Crystal & Symmetry & Case & measured & Functional & Volume [A^3/atom] \\
\hline
Ir5Ta & C2/m, #12 & - & - & DFT-PBEsol & 14.5 \\
InAlZn2 & P4/mmm & - & - & PET-OMAD-S (machine-learned potential) & 17.6 \\
ordered ZrS1.5Se0.5 & C2/m, #12 & - & - & r2SCAN+D3(BJ)-ATM & 24.3 \\
In4NP2As & Pmm2, #25 & - & - & HSE03 & 23.4 \\
RuGe & P6/mmm, #191 & - & - & DFT-HSE06 & 16.3 \\
AlAgAu5 & P4/mmm, #123 & - & - & DFT-r2SCAN & 17.9 \\
AuY & Cmcm, #63 & - & AuY (Pm-3m): volume = 22.54 Å³/atom (diffraction) & SCAN+rVV10 & 23.2 \\
γ-indium monoselenide & R3m, #160 & +2.4% (0001) biaxial strain & - & DFT (LDA) & 29.0 \\
YGaCO & R-3m & - & - & SG4 & 13.4 \\
ordered ZnS0.5Te0.5 & P-4m2, #115 & - & - & Stillinger-Weber (force field) & 24.2 \\
B2NP & P-4m2 & +2.4% biaxial strain in the (110) plane & - & DFT-PBEsol & 8.8 \\
Ga3Al2P4As & R3m & - & - & GFN1-xTB (tight binding) & 22.1 \\